DFT results

## cubic AlYF₆ [Fm3̄m], lattice parameters set to YGaF₆ values
DFT-HSE06 results
calculated band gap: 9.30 eV

## α′-Ag3In [Pm-3m], +0.5% uniaxial strain along [111]
DFT-r2SCAN results
density of states within about 0.2 eV of the Fermi level: 0.290 states/eV per atom
mean Fermi velocity: 12.69 10⁵ m/s

## tetragonal CuRhLa₂C [P4/mmm], lattice parameters set to La₂RhAuC values
vdW-DF2 results
density of states within about 0.2 eV of the Fermi level: 0.580 states/eV per atom

## B8 AlAs, -2.4% equibiaxial strain in (0001)
DFT (LDA) results
volume: 17.1 Å³ per atom
lab value: unstrained AlAs (F-43m): volume 22.67 Å³/atom (diffraction)